{"formula": "rhombohedral V₃Cr₂Al₂(10-11) slab", "sg": "#166", "case": "14.3 Å film", "xc": "PBEsol", "remark": "doubtful", "work function [eV]": 4.4}
{"formula": "monoclinic TiTa₂Nb₆(001) slab", "sg": "#12", "case": "20.1 Å film", "xc": "PBEsol", "work function [eV]": 4.0}
{"formula": "RuS", "case": "neutral S monovacancy (VS) in a sheet, 36-atom cell", "xc": "r2SCAN", "work function [eV]": 5.0}
{"formula": "Be2Re", "sg": "P63/mmc", "case": "(10-10) surface, 11.3 Å film", "xc": "r2SCAN", "work function [eV]": 4.6}
{"formula": "tetragonal NbNi₈(100) slab", "sg": "#139", "case": "3.7 Å film", "xc": "HSE06", "remark": "doubtful", "work function [eV]": 4.4}
{"formula": "monoclinic Hf₂PtAu(001) slab", "sg": "#11", "case": "12.6 Å film", "xc": "PBEsol", "work function [eV]": 3.3}
{"formula": "tetragonal Zr₂Ni₂Sn(100) slab", "sg": "#136", "case": "10.5 Å film", "xc": "HSEsol", "work function [eV]": 3.6}
{"formula": "Ni₈Ga₂Sb", "case": "film with its surfaces parallel to the (001) planes, about 11 Å thick (on the ordered crystal's own axes)", "xc": "vdW-DF3-opt2", "work function [eV]": 4.8}
{"formula": "rhombohedral In₄PAs₃(10-10) slab", "sg": "#166", "case": "5.7 Å film", "xc": "r2SCAN", "work function [eV]": 4.7}
{"formula": "hexagonal ScAuIn(10-10) slab", "sg": "#194", "case": "4.1 Å film", "xc": "PBEsol", "work function [eV]": 3.2}
{"formula": "tetragonal Ru₂GeSn(110) slab", "sg": "#123", "case": "4.4 Å film", "xc": "PBEsol", "work function [eV]": 4.7}
{"formula": "orthorhombic BaAg₅Ga₂(010) slab", "sg": "#71", "case": "3.8 Å film", "xc": "r2SCAN+D4", "remark": "doubtful", "work function [eV]": 3.7}
{"formula": "Ba₂AuCu", "case": "film with its surfaces parallel to the (11-20) planes, about 9 Å thick", "xc": "N12-SX", "remark": "doubtful: this k-mesh is coarse for a metal", "work function [eV]": 2.4}
{"formula": "tetragonal Rh₃CoGa₄(110) slab", "sg": "#123", "case": "10.5 Å film", "xc": "HSE06", "remark": "doubtful: the k-mesh, or the interpolation on it, may be too coarse", "work function [eV]": 4.7}
{"formula": "Y2C", "sg": "Fd-3m", "case": "(001) surface, 7.7 Å film", "lab value": "Y2C (R-3m): work function 2.9 eV (polycrystal, photoelectron spectroscopy)", "xc": "LDA", "work function [eV]": 2.2}
{"formula": "Pd₄Au₄Ag", "case": "film with its surfaces parallel to the (100) planes, about 8 Å thick (on the ordered crystal's own axes), with Li for the outermost Au", "xc": "PBEsol", "work function [eV]": 3.7}
{"formula": "LaCuAlSi2", "sg": "I-4m2", "case": "(100) surface, 6.1 Å film", "xc": "r2SCAN+SOC", "work function [eV]": 3.8}
{"formula": "rhombohedral NiCuAl₃(11-20) slab", "sg": "#160", "case": "5.5 Å film", "xc": "r2SCAN", "work function [eV]": 4.4}
{"formula": "monoclinic Ge₃Te₄(110) slab", "sg": "#12", "case": "11.4 Å film", "xc": "r2SCAN", "work function [eV]": 4.9}
{"formula": "PdNi5", "sg": "P-3m1", "case": "(11-20) surface, 7.6 Å film", "xc": "r2SCAN+rVV10", "work function [eV]": 4.4}
{"formula": "orthorhombic ZrTiSi₂(100) slab", "sg": "#31", "case": "7.4 Å film", "xc": "r2SCAN", "work function [eV]": 3.7}
{"formula": "tetragonal Fe₂PdNi(100) slab", "sg": "#139", "case": "5.4 Å film", "xc": "PBEsol", "work function [eV]": 4.7}
{"formula": "Ag4Al3", "sg": "Immm", "case": "(100) surface, 6.1 Å film", "xc": "HSE06", "work function [eV]": 4.1}
{"formula": "orthorhombic NaNiO₂(100) slab", "sg": "#59", "case": "5.6 Å film", "xc": "PBEsol", "work function [eV]": 4.4}